{"compound": "MgZnHfTiN4", "space_group": "#10", "method": "DFT-HSE06", "remark": "doubtful: the cell and its end members may not have kept one structure", "mixing energy relative to Mg2HfTiN4 and Zn2HfTiN4 in the P2/m structure [meV per atom]": -9.949}
{"compound": "Ca3MgC4N8", "space_group": "#166", "method": "PET-OMAD-S (machine-learned potential)", "elastic stiffness constant C44 [GPa]": 8.34, "highest Gamma-point phonon wavenumber of the calculated cell [1/cm]": 2074, "mixing energy relative to MgCN2 and CaCN2 in the R-3m structure [meV per atom]": 15.94, "Poisson's ratio (Voigt–Reuss–Hill average)": 0.367}
{"compound": "cubic perovskite SrFeO3", "space_group": "Pm-3m", "system": "+3% uniaxial strain along [001]", "measured": "unstrained SrFeO3 (Pm-3m): saturation moment per atom 0.7 μB (in a saturating field, 4 K, pulsed-field magnetization along [111])", "method": "DFT-r2SCAN", "magnetization M [μB per atom]": 0.8}
{"compound": "InAl3N3As", "space_group": "Pm", "method": "DFT (LDA)", "formation enthalpy [eV per atom]": -0.8}